Computed values

crystal  space group  system  theory  remark  result  experimental value
Al2Cs2P2S  No. 12  +2% biaxial strain in the (001) plane, other dimensions held  PBEsol+D3(BJ)  -  E_strain 5.899 meV/atom; average in-plane stress (tensile positive) 1.776 GPa  -
GdBa2SbO6 double perovskite  -  -  DFT (PBEsol)  without LO-TO splitting  top zone-centre optical mode 742 cm^-1  -
silver indium diselenide  No. 166  -  r2SCAN+D3(BJ)  -  density of electronic states g(E) within roughly 0.2 eV on either side of the Fermi level 0.220 states/eV per atom; avg. Fermi velocity v_F 3.600 10⁵ m/s  -
B5N2P2As  No. 119  -2% uniaxial strain along [001]  DFT (PBEsol)  without LO-TO splitting  top zone-centre optical mode 925 cm^-1  -
TiAs2S6  No. 146  -  rVV10  -  m_e* 1.73 m0  -
fcc palladium  -  -1.6% uniaxial strain along [111]  BLYP  -  cell volume per atom 16.2 Å3/atom  unstrained Pd (Fm-3m): volume = 14.71 Å³/atom (diffraction)
NiIrGe4  No. 123  -  DFT-LDA  -  density of electronic states g(E) within roughly 0.4 eV on either side of the Fermi level 0.333 states/eV per atom  -
wurtzite indium(III) arsenide  -  -1.5% biaxial strain in the (0001) plane  BEEF-vdW  -  cell volume per atom 29.6 Å3/atom  unstrained InAs (F-43m): volume = 27.79 Å³/atom (diffraction)
VNbTaN3  No. 143  -  HISS+SOC  -  theoretical E_g 0.00 eV  -
Hf3TaC  Pm-3m  -  MACE-MPA-0 (machine-learned potential)  -  isotropic aggregate V_P 4.031 km s⁻¹; shear sound speed (polycrystalline) 1.917 km s⁻¹; elastic Debye temperature θ_D 244.9 K  -
calcium indate  No. 63  +1.5% biaxial strain in the (100) plane, other dimensions held  r2SCAN meta-GGA  without LO-TO splitting  top zone-centre optical mode 600 cm^-1  -
ordered AlAs0.6Sb0.4  No. 44  -  PET-MAD-S 1.6 (machine-learned potential)  -  elastic Debye temperature θ_D 333.3 K  -